Simulation summary

| Crystal | Symmetry | System | experimental value | Functional | Remark | Result |
|---|---|---|---|---|---|---|
| BaTaSbO6 | F-43m | using the SrTaSbO6 cell parameters | - | PBEsol | - | electron effective mass 0.37 m0 |
| indium phosphide (InP) | - | - | band gap 1.34 eV (zincblende, 300 K) | GW (G₀W₀@PBE) | - | computed E_g 0.92 eV |
| Zr4CN3 | Cmmm | +0.75% equibiaxial strain in (001) | - | PBE | - | longest N bond length in the first coordination shell 2.352 Å; ε_zz (z normal to the (001) plane) -0.468 % |
| Sn4C3Ge | P3m1 | - | - | rev-vdW-DF2 | - | mean density of states in a window of roughly ±0.2 eV centred on E_F 0.236 states/eV per atom |
| Nb4CN2 | I4/mmm | - | - | LAK | - | mean density of states in a window of roughly ±0.2 eV centred on E_F 0.429 states/eV per atom |
| B2 AlNi | Pm-3m | - | volume 11.96 Å³/atom (diffraction) | PBEsol | - | cell volume per atom 11.7 Å3/atom |
| Ti3Sn | Pm-3m | - | - | PET-OMat-S (machine-learned potential) | - | Voigt–Reuss–Hill shear modulus 26.39 GPa; Young's modulus (Voigt–Reuss–Hill average) 72.44 GPa; stiffness matrix element C11 102.0 GPa; stiffness matrix element C12 91.15 GPa; stiffness matrix element C44 64.37 GPa; Poisson's ratio from the Hill-averaged bulk and shear moduli 0.373 |
| Zr2CoNiIn | Cmmm | +0.75% biaxial strain in the (001) plane | - | PET-OMat-S (machine-learned potential) | - | E_strain 0.971 meV atom⁻¹; mean in-plane normal stress in the tension-positive convention 1.198 GPa |
| ordered GaTe0.5Se0.5 | P3m1 | +0.8% equibiaxial strain in (0001) | - | MACE-MPA-0+D3(BJ) (machine-learned potential) | - | E_strain 0.885 meV atom⁻¹; mean in-plane normal stress in the tension-positive convention 0.651 GPa |
| K2NiF4-type Sr2ZrO4 | - | under 12 GPa | - | rVV10 | doubtful | electron effective mass 0.50 m0 |
| Fe2Pt3Ni3 | P4mm | under biaxial strain of +2% in the (001) plane, other dimensions fixed | - | PET-OMat-S (machine-learned potential) | - | E_strain 13.05 meV atom⁻¹; mean in-plane normal stress in the tension-positive convention 7.799 GPa |
| ordered Hf0.5Zr0.5O2 | Pc | -2% equibiaxial strain in (100) | - | LDA | - | cell volume per atom 10.9 Å3/atom |